r2SCAN+rVV10 run on AlGaMgSe4 (I-4) finished: net spin moment = 0.00 μB/atom
r2SCAN run on Cu2GeMgSe4 (I-4) finished: net spin moment = 0.00 μB/atom
r2SCAN run on Hf2Sn (P63/mmc) finished: net spin moment = 0.00 μB/atom
r2SCAN run on 3C-aluminum nitride finished: net spin moment = 0.00 μB/atom
r2SCAN+rVV10 run on BaS2Zn (Pnma) finished: net spin moment = 0.00 μB/atom
r2SCAN run on Sr4SnN4 (C2/c) finished: net spin moment = 0.00 μB/atom
r2SCAN run on N6Ti5Zn (C2/m) finished: net spin moment = 0.00 μB/atom
r2SCAN+U run on CrO8P2SrZn (P-1) finished: net spin moment = 0.00 μB/atom
r2SCAN run on Ca5CuPb3 (P63/mcm) finished: net spin moment = 0.00 μB/atom
HSE06 run on Ba2H6Mg (P-3m1) finished: net spin moment = 0.00 μB/atom
HSE06+D3 run on As2GeSe4 (R-3m) finished: net spin moment = 0.00 μB/atom
r2SCAN run on BMg2 (R-3m) finished: net spin moment = 0.00 μB/atom
r2SCAN run on GaMg7 (Fm-3m) finished: net spin moment = 0.00 μB/atom
r2SCAN run on Y2Pd2Al (C2/c) finished: net spin moment = 0.00 μB/atom
r2SCAN+rVV10 run on α-calcium pentafluoroaluminate finished: net spin moment = 0.00 μB/atom
optB86b-vdW run on Pt2Se3 (R-3m) finished: net spin moment = 0.00 μB/atom
r2SCAN+rVV10 run on CdLiSr3 (Cmcm) finished: net spin moment = 0.00 μB/atom
r2SCAN+rVV10 run on CaY3 (P-6m2) (remark: the magnetic order is undecided) finished: net spin moment = 0.06 μB/atom
optB86b-vdW run on CFO3RbSr (P-6m2) finished: net spin moment = 0.00 μB/atom
r2SCAN run on Co3Ga2Ta (P-3m1) finished: net spin moment = 0.34 μB/atom
r2SCAN run on CaGeTe2 (Pm) finished: net spin moment = 0.00 μB/atom
r2SCAN run on As3CuSn2 (Cc) finished: net spin moment = 0.00 μB/atom
r2SCAN run on AuO8Ta3 (Ibam) finished: net spin moment = 0.00 μB/atom
r2SCAN run on AlGd3S6 (Cmc21) (remark: the magnetic order is undecided) finished: net spin moment = 0.00 μB/atom
r2SCAN run on Ba3MgTaNbO9 (P3m1) finished: net spin moment = 0.00 μB/atom
r2SCAN run on Au6Cu5In (P2/m) finished: net spin moment = 0.00 μB/atom
rev-vdW-DF2 run on Bi2MgTe4 (R-3m) finished: net spin moment = 0.00 μB/atom
r2SCAN run on ZrMn4Al8 (I4/mmm) finished: net spin moment = 0.74 μB/atom
r2SCAN+rVV10 run on BaBPO5 (P3221) finished: net spin moment = 0.00 μB/atom
r2SCAN run on Al2FeMn (P4/mmm) finished: net spin moment = 0.00 μB/atom [measured: Al2FeMn (alloy, Pm-3m): saturation moment per atom = 0.44 μB (2 K, SQUID)]
r2SCAN run on S2Sc2Te (Immm) finished: net spin moment = 0.00 μB/atom
r2SCAN run on silicon dicarbodiimide (Pn-3m) finished: net spin moment = 0.00 μB/atom